zinc-blende GaN (#216), at 3 GPa by PBEsol -> K_0 201 GPa; vs expt.: GaN (wurtzite, P63mc) at ambient pressure: bulk modulus = 195 GPa
cubic ZrS2 (#227) by SevenNet-0 (machine-learned potential) -> formation enthalpy -1.49 eV/atom; vs expt.: ZrS2 (P-3m1): formation enthalpy = -135.3 kcal/mol (298 K)
wurtzite InP (#186), -1.6% biaxial strain in the (11-20) plane by PBEsol (remark: without LO-TO splitting) -> highest-frequency Γ mode without LO–TO splitting 338 cm^-1; vs expt.: unstrained InP (zinc blende, F-43m): highest zone-centre phonon = 302 cm⁻¹ (confocal micro-Raman)
tetragonal Sm2SbO2 (#139) by PBEsol -> lowest optical-branch frequency at the BZ center (negative for an imaginary mode) 65.33 cm^-1